{"compound": "SrCr2Ta2O9", "space_group": "Aea2", "method": "PBE+U", "largest spin moment on one atom [μB]": 2.990}
{"compound": "HgMn₅Te₆", "space_group": "P3m1, trigonal", "method": "GGA-PBE", "largest spin moment on one atom [μB]": 4.362}
{"compound": "CoCr₂O₄", "space_group": "F-43m, cubic", "system": "cell parameters taken from CoGa₂O₄", "method": "GGA-PBE", "largest spin moment on one atom [μB]": 2.829}
{"compound": "KNaNiF4", "space_group": "Fmm2", "system": "-1% biaxial strain in the (001) plane", "method": "GGA-PBE", "largest spin moment on one atom [μB]": 1.578, "energy relative to the unstrained cell [meV/atom]": 1.352, "mean in-plane stress, positive in tension [GPa]": -1.152}
{"compound": "O'3-NaNiO2", "space_group": "C2/m", "method": "SCAN", "largest spin moment on one atom [μB]": 0.903, "expt.": "ordered moment = 1 μB (monoclinic Jahn-Teller distorted layered structure, powder, for Ni, neutron diffraction)"}
{"compound": "Mg₄N₄V", "space_group": "P-43m, cubic", "system": "(001) plane strained biaxially by +2.4%", "method": "HSE06", "largest spin moment on one atom [μB]": 1.045}
{"compound": "CaMn₂Sb₂", "space_group": "P-3m1, trigonal", "system": "(0001) plane strained biaxially by -1.6%", "method": "r²SCAN", "largest spin moment on one atom [μB]": 4.202, "expt.": "unstrained CaMn2Sb2 (P-3m1): ordered moment = 3.46 μB (for Mn, neutron diffraction)"}
{"compound": "B₄CdH₁₆Mn", "space_group": "Cmm2, orthorhombic", "system": "cell parameters taken from MgCdB₄H₁₆", "method": "WC", "largest spin moment on one atom [μB]": 4.350}
{"compound": "Ca₇CoO₁₂Pb₂", "space_group": "C2, monoclinic", "method": "r²SCAN", "largest spin moment on one atom [μB]": 2.600}
{"compound": "CoCuLa₂Sb₄", "space_group": "P-4m2, tetragonal", "system": "+1.5% biaxial (001) strain at constant perpendicular cell length", "method": "GGA-PBEsol", "remark": "doubtful", "largest spin moment on one atom [μB]": 0.593}
{"compound": "CrO₄Ta", "space_group": "I4₁md, tetragonal", "system": "antiferromagnetic order between adjacent (001) planes", "method": "GGA-PBE", "largest spin moment on one atom [μB]": 2.922}
{"compound": "Fe₂HfO₆Pb", "space_group": "R3, rhombohedral", "method": "mBJ", "largest spin moment on one atom [μB]": 4.044}
{"compound": "MgCdCr3O8", "space_group": "P63mc", "method": "PBE+U", "largest spin moment on one atom [μB]": 2.270}
{"compound": "Br₃RbV", "space_group": "P6₃/mmc, hexagonal", "method": "GGA-PBE", "largest spin moment on one atom [μB]": 2.616, "expt.": "ordered moment = 1.53 μB (for V, neutron diffraction)"}
{"compound": "Pb3CoTa2O9", "space_group": "Cmm2", "method": "PBE+U", "largest spin moment on one atom [μB]": 2.680}
{"compound": "Mn₇O₁₂Sb", "space_group": "Cm, monoclinic", "method": "r²SCAN", "largest spin moment on one atom [μB]": 3.920}
{"compound": "EuCo2Si2", "space_group": "I4/mmm", "system": "-2% biaxial strain in the (001) plane", "method": "LDA (VWN)", "largest spin moment on one atom [μB]": 6.535}
{"compound": "CdCl₆Ni₂", "system": "nanosheet", "method": "GGA-PBEsol", "largest spin moment on one atom [μB]": 1.453}
{"compound": "HgLuV", "space_group": "Fmm2, orthorhombic", "system": "(010) plane strained biaxially by -3%", "method": "GGA-PBE", "largest spin moment on one atom [μB]": 2.324}
{"compound": "CaFe₂O₆Ti", "space_group": "R3, rhombohedral", "method": "TPSS", "largest spin moment on one atom [μB]": 3.715}
{"compound": "BMnO₃", "space_group": "R-3, rhombohedral", "method": "LAK", "largest spin moment on one atom [μB]": 4.407}
{"compound": "F₄Na₂Ni", "space_group": "Pbam, orthorhombic", "method": "PBE+U", "largest spin moment on one atom [μB]": 1.840}
{"compound": "La2CoAlO6", "space_group": "P4/mmm", "method": "rSCAN", "largest spin moment on one atom [μB]": 1.854}
{"compound": "AsClMn₂", "space_group": "P4mm, tetragonal", "system": "(001) plane strained biaxially by +1.2%", "method": "rev-vdW-DF2", "largest spin moment on one atom [μB]": 3.516, "energy relative to the unstrained cell [meV/atom]": 0.438, "mean in-plane stress, positive in tension [GPa]": 0.462}